| crystal | space group | case | method | remark | volume per atom [A^3/atom] | measured |
|---|---|---|---|---|---|---|
| Cd2Hg2ZnTe5 | No. 44 | - | DFT-PBEsol | - | 33.0 | - |
| LaNiAl2 | No. 63 | - | DFT-r2SCAN | - | 19.8 | - |
| In2TeS | No. 1 | - | r2SCAN+D3(BJ) | - | 28.9 | - |
| NbAgCo4 | No. 216 | - | HSEsol | doubtful | 12.9 | - |
| TiRh2 | No. 194 | - | DFT-PBEsol | - | 14.0 | - |
| Ba6ZrTe3Se5 | Fmm2 | - | DFT (LDA) | - | 37.1 | - |
| Cd3Hg3S4Te2 | No. 156 | - | PET-OMat-S (machine-learned potential) | - | 29.7 | - |
| SrIn2SnO6 | No. 148 | - | DFT-PBEsol | - | 15.5 | - |
| α-titanium | No. 194 | -1% strain applied along the [0001] axis | HISS | - | 17.0 | unstrained Ti (P63/mmc): volume = 17.64 Å³/atom (diffraction) |
| Pd2ZnAl | No. 123 | - | DFT (LDA) | - | 13.4 | - |
| HfSe2I2 | C2/m | - | rVV10 | - | 32.6 | - |
| ZrZnGe2 | P4/nmm | - | DFT-PBEsol | - | 16.7 | - |
| NbVN2 | P-6 | - | vdW-DF2 | - | 10.4 | - |
| MgCdSi2Sb4 | No. 82 | - | DFT (LDA) | - | 29.2 | - |
| Ru3Al | Fm-3m | - | AM05 | - | 13.6 | - |
| Pb3SeTe2 | No. 71 | - | GFN1-xTB (tight binding) | - | 28.7 | - |